DFT results

NbW₄Mo [Amm2, orthorhombic], Ta_{Nb}, substitution level 1/6 by HSE06 hybrid DFT → density of electronic states g(E) within roughly 0.4 eV on either side of the Fermi level 0.328 states/eV per atom
V₅Ru₆Zn [Cmmm, orthorhombic], (010) surface, film 12.6 angstroms in thickness by SG4 (remark: doubtful: it includes the strain energy of another functional's geometry) → surface formation energy 3.1 J m-2
LaY₅Sb₆ [C2/m, monoclinic], (010) surface, film 6.5 angstroms in thickness by DFT (PBEsol) → density of electronic states g(E) within roughly 0.2 eV on either side of the Fermi level 0.620 states/eV per atom
Co₂Ni₃Cu [P3̄m1, trigonal], (0001) surface, film 18.2 angstroms in thickness by DFT (PBEsol) → magnetization M 0.8 μB/atom
W₆P₅N [P6̄2m, hexagonal] by SevenNet-l3i5 (machine-learned potential) → incompressibility 238 GPa
ScAg₂Sb [P4/mmm, tetragonal], neutral Sb_{Sc}, 32-atom host supercell, chemical potentials taken from the elemental phases by r2SCAN-L (remark: doubtful: it includes the strain energy of another functional's geometry) → formation enthalpy 3.4 eV
Fe₃Pt [I4/mmm, tetragonal], (100) surface, film 5.5 angstroms in thickness by r2SCAN meta-GGA → density of electronic states g(E) within roughly 0.2 eV on either side of the Fermi level 0.848 states/eV per atom, spin polarization near the Fermi level -62.90 %, maximum spin magnetic moment on a single atom 3.330 μB
NbWRuCo₅ [Pmm2, orthorhombic], neutral W_{Ru}, 32-atom host supercell, chemical potentials taken from the elemental phases by HSE06 hybrid DFT (remark: doubtful: it includes the strain energy of another functional's geometry) → formation enthalpy 1.2 eV
CrRh₅ [Cmmm, orthorhombic], (010) surface, film 11.2 angstroms in thickness by DFT (PBEsol) → surface formation energy 2.6 J m-2
high-temperature hexagonal barium aluminate, H_{O} (5-fold site), substitution level 1/24 by HSE06 hybrid DFT → calculated maximum gap around the Fermi energy 4.379 eV, calculated energy gap between occupied and unoccupied states 0.762 eV, net magnetic moment of the simulation cell (spin only) 1 μB, maximum spin magnetic moment on a single atom 0.028 μB [measured: undoped BaAl2O4 (P63): band gap 5.8 eV (approximate)]
Ag3In4Sn [P3m1], Sb substituting for Sn, 1 in 4 by r2SCAN meta-GGA (remark: doubtful: the cells may differ in a second way, such as a distortion that only some of them made, so their differences needn't come from the stated change) → density of electronic states g(E) within roughly 0.4 eV on either side of the Fermi level 0.362 states/eV per atom
anti-CdCl2-type diyttrium carbide, (101̄1) surface, film 12.2 angstroms in thickness by PET-OMAD-S (machine-learned potential) → surface formation energy 0.9 J m-2
BaSrCa2Zn4Sn4 [C2/m] by PET-OMat-S (machine-learned potential) → Hill-averaged shear modulus GH 26.91 GPa, E_VRH 65.08 GPa, ω_max(Γ) of the simulation cell 190.9 cm⁻¹, E_mix (ref. BaCaZn₂Sn₂ and SrCaZn₂Sn₂, both P3̄m1) 4.086 meV/atom, νH 0.209, speed of sound (longitudinal, polycrystalline) 3.739 km/s
CaBi₂O₄ [R3̄m, rhombohedral], 2D slab, 1-layer by rev-vdW-DF2 → ionization energy 4.7 eV
M-YTaO4 [C2/c], H substituting for O (3-fold site), 1 in 16 by DD-PBE0 → calculated maximum gap around the Fermi energy 3.879 eV, calculated energy gap between occupied and unoccupied states 2.300 eV, net magnetic moment of the simulation cell (spin only) 1 μB [measured: undoped YTaO4 (C2/c): band gap 5.0 eV (transmittance)]
fluorite-type PtSn₂, Nb_{Sn}, substitution level 1/16 by r2SCAN+rVV10+SOC → density of electronic states g(E) within roughly 0.4 eV on either side of the Fermi level 0.352 states/eV per atom